Simulation summary

When a neutral arsenic vacancy (VAs) in Al₆As₂PSb₃ (P31m, #157) (36-atom supercell) is calculated with DFT (LDA), the calculated energy of the lowest unoccupied state relative to the highest occupied state is 0.000 eV.

When a neutral nitrogen vacancy (VN) in sinoite (N₂OSi₂) (30-site supercell, all Δμ = 0 relative to the elemental phases) is calculated with BLYP+D3(BJ) (remark: doubtful: it includes the strain energy of another functional's geometry), the energy of formation is 5.84 eV.

When the (100) face of lead tin selenide PbSnSe₂ (P4/nmm, #129) (slab thickness = 6.5 Å) is calculated with DFT-PBE, the electron affinity (EA) is 3.98 eV.

We ran PET-OMat-S (machine-learned potential) on IrNiSi2 (Pmn21) and found that its lowest zone-centre optic mode frequency (negative when imaginary) is 94.38 cm-1.

We ran DFT-PBEsol on wurtzite AsB and found that its lattice constant a is 3.359 Å, its unit cell dimension c is 5.561 Å, its ρ is 5.239 g/cm^3, its average nearest-neighbor distance ⟨d_NN⟩ is 2.062 Å and its mean B–neighbor distance (4 nearest neighbors) is 2.067 Å. As measured, AsB (zincblende, F-43m) has a density of 5.22 g/cm³ (300 K).

We ran DFT-r2SCAN on the Co-Ru-Al compound CoRuAl₂ (P4/mmm, #123) and found that its V/N is 12.3 Å3/atom.

When Br₂ClPSc₂ (Pmmm, #47) is calculated with DFT (LDA) (remark: doubtful: it includes the strain energy of another functional's geometry), the formation energy referenced to the P4/mmm phases of Sc₂PBr₃ and Sc₂PCl₃ is 21.30 meV per atom.

When the (010) surface of PdNiGeSi (Pmc21) (11.9 Å film) is calculated with DFT-PBE, the work function Φ is 4.18 eV.

We ran DFT-PBE on the (100) surface of PbSn4Se5 (I4/mmm) (8.6 Å film) and found that its γ_surf is 0.19 J/m2.

We ran HSE06@PBE on a HgMgSeTe(112̄0) slab (R3m, #160) (slab thickness = 6.7 Å) and found that its ionization energy is 5.78 eV.

When As₆BiGa₆In₂P (Imm2, #44) is calculated with DFT-PBEsol, the formation energy referenced to the Amm2 phases of InGa₃As₃Bi and InGa₃As₃P is 7.878 meV per atom.

When the (010) face of zuktamrurite (FeP₂) (slab thickness = 11.2 Å) is calculated with DFT-PBEsol (remark: doubtful: the gap is so narrow that the bands may be crossed or inverted), the calculated band gap E_g is 0.09 eV. As measured, bulk FeP2 (Pnnm) has a band gap of 0.37 eV.

We ran PET-MAD-S 1.6+D3(BJ) (machine-learned potential) on the hafnium titanium sulfide Hf₂TiS₆ (C2/m, #12) and found that its V/N is 21.3 Å3/atom.

We ran DFT-PBEsol on a (001) slab of zirconium oxide ZrO₂ (slab thickness of about 8 Å) and found that its electron affinity (EA) is 3.25 eV.

When the (001) surface of MgO (Fm-3m) (10.6 Å film) is calculated with PBE+D3, the ionization energy is 5.25 eV. Experimentally, MgO (Fm-3m) has an ionisation energy of 6.7 eV (MIES).

When a sheet of 2H-MoTe2 (P63/mmc) (1 layer) is calculated with r2SCAN+rVV10, the ionization energy is 5.04 eV. As measured, MoTe2 (P63/mmc) has an ionisation energy of 4.9 eV ((0001) face, photoemission).

When aluminum substituting for silicon (AlSi) (next to 2 Co and 2 Ni) in cobalt nickel silicide Co₃Ni₂Si₁₀ (C2/m, #12) (dopant: Al, 10%) is calculated with DFT (LDA), the N(E) within ~0.4 eV of E_F is 0.294 states/eV per atom.

When zinc substituting for gallium (ZnGa) in GaLiSSe (Pmn2₁, #31) (1 in every 8 substituted) is calculated with DFT-PBEsol (remark: doubtful: the moment doesn't fit the electron count, so bands are partly filled on this k-mesh), the total spin moment m_s of the cell is 0.533 μ_B and the largest atomic spin magnetic moment is 0.083 μ_B.

We ran DFT-r2SCAN on ilmenite-type MnNiO3 (R-3) (remark: not the ground state) and found that its magnetization M is 1.00 μ_B/atom. Measurements on it find a saturation moment per atom of 0.14 μB (ilmenite, approximate, per formula unit).

We ran rev-vdW-DF2 on a neutral hafnium vacancy (VHf) in C15 HfZn₂ (24-atom supercell) (remark: doubtful) and found that its N(E) within ~0.4 eV of E_F is 0.711 states/eV per atom.

When the (110) surface of stishovite (SiO2) (P42/mnm) (9.0 Å film) is calculated with DFT-PBE, the ionization energy is 7.73 eV. Experiment gives SiO2 (amorphous) an ionisation energy of 9.4 eV.

We ran RPBE on a HfSiTe(100) slab (P4/nmm, #129) (slab thickness = 5.5 Å) (remark: doubtful: it includes the strain energy of another functional's geometry) and found that its γ_surf is 1.31 J/m2.

We ran DFT-PBE on O substituting for N (next to 6 Ti) in Zr2Ti3N5 (R-3m) (20% O) and found that its N(E) within ~0.4 eV of E_F is 0.447 states/eV per atom.

When CuPt-ordered Ga2AsSb (R3m) is calculated with DFT-r2SCAN (remark: doubtful), the N(E) within ~0.2 eV of E_F is 0.015 states/eV per atom.